Computed values

Crystal, Symmetry, Case, observed, Functional, Remark, Result
(010)-oriented monoclinic SnGeSiN4 surface, P21/m, 6.2 Å film, -, LDA, -, electron affinity (EA) 5.47 eV
monoclinic Nb2W2Mo, Cm, -, -, TPSS, -, mean density of states in a window of roughly ±0.4 eV centred on E_F 0.554 states/eV per atom
Pt2SSe2Te, Pm, -, -, LDA, doubtful: it includes the strain energy of another functional's geometry, formation energy per atom -0.42 eV per atom
MgZnO2, R3m, "(11-20) surface, 8.2 Å film", -, GGA-PBEsol, -, electron affinity (EA) 3.33 eV
cubic In, I-43d, -, In (I4/mmm): volume 26.14 Å³/atom (diffraction), r²SCAN, -, mean atomic volume 26.5 Å³/atom
(11-20)-oriented rhombohedral BaPbH6 surface, R-3m, 3.6 Å film, -, PET-OMat-S (machine-learned potential), -, E_surf 0.21 J/m2
(10-10)-oriented hexagonal Li3Bi surface, P63/mmc, 8.3 Å film, -, GGA-PBEsol, doubtful: it includes the strain energy of another functional's geometry, E_surf 0.92 J/m2
(0001)-oriented hexagonal MoPb2 surface, P6222, 5.0 Å film, -, GGA-PBEsol, -, nearest-neighbor distance averaged over all atoms 2.767 Å; height difference between the highest and lowest nuclei in the film 2.945 Å; minimum interatomic distance 2.103 Å
TaNbTe8, P422, "(100) surface, 13.0 Å film", -, GGA-PBEsol, -, E_surf 0.17 J/m2
cubic Fe, Fm-3m, -, "Fe (γ, Fm-3m): ordered moment 0.7 μB (for Fe, neutron diffraction)", GGA-PBEsol, doubtful, mean density of states in a window of roughly ±0.2 eV centred on E_F 1.627 states/eV per atom; avg. Fermi velocity v_F 3.753 10⁵ m/s; maximum local spin moment 0.000 μ_B
monoclinic ordered SnSe1.25S0.75, Cm, -, -, PBE+D3(BJ), doubtful, electron band mass 0.41 m_e
WTaTe4, P-6m2, "Fe substituting for W, 1 in 4", -, MACE-MPA-0 (machine-learned potential), doubtful: it includes the strain energy of another functional's geometry, ΔE_sub 0.78 eV
CsRbAl2As2O7, Imm2, -, -, MACE-MPA-0 (machine-learned potential), -, formation energy per atom -2.27 eV per atom
BiSbSe2Te, R-3m, "sheet, 1 layer", -, PBE+D3(BJ), -, valence band maximum below the vacuum level 5.58 eV
trigonal ordered Cd0.25Hg0.25Zn0.5S, P3m1, under +2.4% of biaxial strain in the (0001) plane, -, GGA-PBEsol, -, calculated widest band gap in the vicinity of the Fermi level 0.689 eV; calculated E_gap (HOMO-LUMO) 0.689 eV
BN, P-6m2, "neutral Li interstitial, 48-atom cell", undoped BN (P-6m2): optical gap 6.04 eV (deep-UV cryogenic micro-photoluminescence of the exciton), rev-vdW-DF2, "doubtful: the moment doesn't fit the electron count, so bands are partly filled on this k-mesh", calculated widest band gap in the vicinity of the Fermi level 3.781 eV; calculated E_gap (HOMO-LUMO) 0.000 eV
monoclinic NbSnS4, P2/m, -, -, PBE+D3(BJ), -, formation energy per atom -0.75 eV per atom
(11-20)-oriented rhombohedral TlYS2 surface, R-3m, 5.9 Å film, -, vdW-DF-C09, -, electron affinity (EA) 3.18 eV
(100)-oriented tetragonal HfNi2Si2 surface, I4/mmm, 7.4 Å film, -, GGA-PBE, -, work function Φ 4.44 eV
(110)-oriented B1 HfC surface, -, 9.9 Å film, -, WC, -, mean density of states in a window of roughly ±0.2 eV centred on E_F 0.313 states/eV per atom
(001)-oriented orthorhombic KNaTe surface, Pnma, 18.7 Å film, -, GGA-PBE, -, E_surf 0.27 J/m2
(100)-oriented monoclinic ordered Sc0.8In0.2N surface, C2/m, 13.8 Å film, -, r²SCAN, -, work function Φ 3.29 eV
cubic Si15P, F-43m, -, -, PW91, -, calculated E_gap (HOMO-LUMO) 0.000 eV
tetragonal KLaTi2O6, P4/mmm, "neutral vacant La site (VLa), 40-atom cell, from the pure elements", -, r²SCAN, doubtful: it includes the strain energy of another functional's geometry, defect formation energy 13.94 eV
α-Al2O3, -, -, "formation enthalpy -1675 kJ/mol (hexagonal, 298.15 K)", GGA-PBEsol, -, formation energy per atom -3.10 eV per atom
triclinic Li3AgC2O6, P1, -, -, GGA-PBEsol, doubtful, harmonic mean of the directional hole effective masses 2.431 m_e
monoclinic ordered In1.5Ga0.5AsN, Pm, -, -, PET-MAD-S 1.6 (machine-learned potential), -, mean atomic volume 19.9 Å³/atom
TaGaP, P-62m, -, -, PET-OMat-S (machine-learned potential), doubtful: the cell is unstable against strain in DFT, elastic tensor component C11 179.3 GPa; elastic tensor component C12 190.4 GPa; elastic tensor component C13 103.6 GPa; elastic tensor component C33 208.3 GPa; elastic tensor component C44 61.20 GPa
D022 TiAl3, -, "neutral vacant Ti site (VTi), 36-atom cell, Al-rich", -, PET-OMAD-S (machine-learned potential), -, defect formation energy 0.72 eV
SnSi3Ge4, Cm, "neutral Ge vacancy (site 8 of 8), 48-atom cell, from the pure elements", -, WC, doubtful: it includes the strain energy of another functional's geometry, defect formation energy 0.54 eV
cubic Sc4C3N, Pm-3m, -, -, GGA-PBE, -, longitudinal acoustic velocity (polycrystalline average) 8.588 km s⁻¹; transverse acoustic velocity v_T in polycrystalline form 4.847 km s⁻¹; Debye temperature Θ_D from the average sound velocity 691.9 K
CdZnS2, P3m1, "(11-20) surface, 5.9 Å film", -, GGA-PBEsol, -, electron affinity (EA) 3.83 eV